First-principles data

r2SCAN predicts that GaGd [Cmcm] has a net spin moment of 3.83 μ_B/atom.

r2SCAN+rVV10 predicts that the (10-11) surface of Pb3Ir2Te3 [R-3] has an E_surf of 0.88 J m-2.

r2SCAN gives the (2 1 0) facet of CuO3Sc [Pnma] an E_surf of 1.56 J m-2.

r2SCAN+D4 gives Au5Bi2Sb4 [P-3m1] a net spin moment of 0.00 μ_B/atom.

r2SCAN predicts that KLiNb2O4 [R-3m] has a net spin moment of 0.00 μ_B/atom.

r2SCAN gives N2U [P4_2/mnm] a cell volume per atom of 14.2 Å^3/atom. Experiment gives N2U (Fm-3m) a volume of 12.40 Å³/atom (diffraction).

r2SCAN+rVV10 predicts that the (11-1) surface of monoclinic HfO2 [P21/c] has an ionization energy of 6.85 eV.

r2SCAN predicts that the (1 0 2) facet of LaMnO6Ti2 [P4_2/nmc] has an E_surf of 1.33 J m-2.

r2SCAN predicts that Ta3Ga7Al2 [C2/m] has a rigidity modulus of 100 GPa and a Young's modulus E of 245 GPa.

HSE06 predicts that CuNi2Sn [Fm-3m] has a density ρ of 9.57 g/cm³.

r2SCAN+rVV10 with independent particles and HSE06's gap, at long wavelengths predicts that Be3HN2O3Re [Pm] (gap: HSE06, wavelength: 589, thickness: 500) has a n(0) (IPA) of 2.42 and a zero-frequency birefringence at the independent-particle level of 0.347.

HSE06 gives GeMg2Te4 [Pnma] a calculated direct band gap of 1.24 eV and a calculated band-gap energy (incl. SOC) of 0.90 eV.